Computed values

calcite-type chromium(III) borate
functional: LDA
volume per atom: 8.3 Å³/atom
observed: volume = 8.59 Å³/atom (diffraction)

TiHfSrBaO₆ (space group F4̄3m)
functional: HSEsol
computed minimum vertical band gap: 3.896 eV

Al₂Ga₄P₃As₃ (space group Cm), +2% [010] uniaxial strain
functional: GFN1-xTB (tight binding)
volume per atom: 22.8 Å³/atom

NbTaSb₂ (space group P1), P1 configuration, 69% heteroatomic pairs
functional: PET-OMAD-S (machine-learned potential)
volume per atom: 20.7 Å³/atom